{"formula": "Sc2Al", "case": "(10-10)-oriented film, ≈13-Å-thick layer", "xc": "GGA-PBEsol", "computed energy gap [eV]": 0.0}
{"formula": "orthorhombic BaSn", "sg": "Cmcm, #63", "xc": "MS2", "computed energy gap [eV]": 0.0}
{"formula": "orthorhombic ordered Ta0.5Nb0.5Sb", "sg": "Imm2, #44", "case": "(100) surface, 9.2 Å thick layer", "xc": "GGA-PBE", "computed energy gap [eV]": 0.0}
{"formula": "cubic SrH2", "sg": "Fm-3m, #225", "xc": "DFT-LDA", "computed energy gap [eV]": 0.4}
{"formula": "rutile TiO2", "xc": "GGA-PBE", "computed energy gap [eV]": 1.9, "experimental value": "band gap = 3.02 eV (rutile, indirect)"}
{"formula": "Zn5S3SeTe", "sg": "Imm2", "case": "(100) surface, 7.9 Å film", "xc": "HSE", "computed energy gap [eV]": 2.5}
{"formula": "monoclinic Sn4Si3Ge5", "sg": "Cm, #8", "xc": "PBE+D3(BJ)", "computed energy gap [eV]": 0.0}
{"formula": "CsRbAs2O4", "sg": "Pmc21", "xc": "HSE06@PBE", "computed energy gap [eV]": 5.1}
{"formula": "monoclinic NaOH", "xc": "GGA-PBEsol", "computed energy gap [eV]": 3.0}
{"formula": "trigonal Ga5AlN6", "sg": "P31m, #157", "case": "(10-10) surface, 9.5 Å thick layer", "xc": "HSE06@PBE", "computed energy gap [eV]": 3.4}
{"formula": "monoclinic GaAlNP", "sg": "Cm, #8", "case": "(010) surface, 7.0 Å thick layer", "xc": "PBE+D3", "computed energy gap [eV]": 1.0}
{"formula": "tetragonal K2RbCl3", "sg": "I4/mmm, #139", "xc": "HSE06@PBE", "computed energy gap [eV]": 6.4}
{"formula": "cubic ZrB12", "sg": "Fm-3m, #225", "xc": "GGA-PBE", "computed energy gap [eV]": 0.0, "experimental value": "band gap = 0 eV (a metal, no gap)"}
{"formula": "FeB", "case": "(010) film, about 7 Å thick, with Mn for the outermost Fe", "xc": "GGA-PBE", "computed energy gap [eV]": 0.0}
{"formula": "chalcopyrite CdSnAs2", "sg": "I-42d", "case": "(110) surface, 4.3 Å film", "xc": "GGA-PBEsol", "computed energy gap [eV]": 1.0, "experimental value": "bulk CdSnAs2 (chalcopyrite, I-42d): band gap = 0.26 eV (298 K)"}
{"formula": "wurtzite InSb", "case": "(11-20) surface, 7.0 Å thick layer", "xc": "PBE+D3", "computed energy gap [eV]": 0.8, "experimental value": "bulk InSb (sphalerite, F-43m): band gap = 0.17 eV (300 K, direct)"}